First-principles data

Nd$_3$BiTe$_2$ (space group Cmmm, orthorhombic) by r2SCAN+rVV10 → atomic volume 32.4 Å3/atom
Th$_5$PSe$_4$ (space group C2/m, monoclinic) by DFT (r2SCAN) → atomic volume 26.1 Å3/atom
Sb$_2$S (space group P$\bar{3}$m1, trigonal) by r2SCAN+rVV10 → atomic volume 27.4 Å3/atom
Ba5SnMo4O18 (space group C2) by hybrid DFT (HSE06) → atomic volume 15.4 Å3/atom
YMoN3 (space group C2/c) by hybrid DFT (HSE06) → atomic volume 15.0 Å3/atom
MoCr2 (space group Fd-3m) by DFT (r2SCAN) → atomic volume 12.9 Å3/atom
PtCu$_2$Zn (space group P4/mmm, tetragonal) by DFT (r2SCAN) → atomic volume 12.9 Å3/atom
Y$_2$AgHg (space group Fm$\bar{3}$m, cubic) by DFT (r2SCAN) → atomic volume 24.6 Å3/atom
Rb$_2$ZrO(P$_2$O$_7$) (space group Pnma, orthorhombic) by DFT (r2SCAN) → atomic volume 18.3 Å3/atom
La$_3$Te$_4$ (space group I$\bar{4}$3d, cubic) by DFT (r2SCAN) → atomic volume 32.7 Å3/atom; vs measured: volume 31.79 Å³/atom (diffraction)
Y$_3$GaO (space group Pnma, orthorhombic) by DFT (r2SCAN) → atomic volume 21.2 Å3/atom
Cu$_{15}$Al$_4$Ge (space group P4/mmm, tetragonal) by DFT (r2SCAN) → atomic volume 12.1 Å3/atom
tetragonal chromium monoboride by DFT (PBEsol) → atomic volume 8.1 Å3/atom; vs measured: CrB (Cmcm): volume 8.55 Å³/atom (diffraction)
CoPt$_{15}$Se$_{16}$ (space group Fmmm, orthorhombic) by r2SCANh → atomic volume 21.4 Å3/atom
Ti$_2$GaSb$_3$ (space group P$\bar{4}$m2, tetragonal) by DFT (r2SCAN) → atomic volume 20.3 Å3/atom
HfZr$_2$C$_2$ (space group C2/m, monoclinic) by DFT (PBEsol) → atomic volume 15.1 Å3/atom
Hf$_3$BTe$_3$ (space group P2$_1$/m, monoclinic) by DFT (r2SCAN) → atomic volume 23.5 Å3/atom
FeB-type YPt by DFT (r2SCAN) → atomic volume 22.1 Å3/atom
Tl$_3$Te$_2$S$_4$ (space group C2/c, monoclinic) by r2SCAN+rVV10 → atomic volume 28.4 Å3/atom
AgMgGaTe3 (space group P-4) by HSEsol → atomic volume 30.8 Å3/atom
Sr3Ru2O7 (space group Cmc21) by DFT (r2SCAN) → atomic volume 13.1 Å3/atom; vs measured: Sr3Ru2O7 (I4/mmm): volume 12.96 Å³/atom (diffraction)
CaPt$_2$Zn$_2$ (space group I4/mmm, tetragonal) by r2SCAN+rVV10 → atomic volume 18.3 Å3/atom
Hf$_8$Zr$_7$TcO$_{32}$ (space group P1, triclinic) by DFT (r2SCAN) → atomic volume 11.3 Å3/atom
CaVO$_2$ (space group R$\bar{3}$m, rhombohedral) by r2SCAN+U → atomic volume 11.6 Å3/atom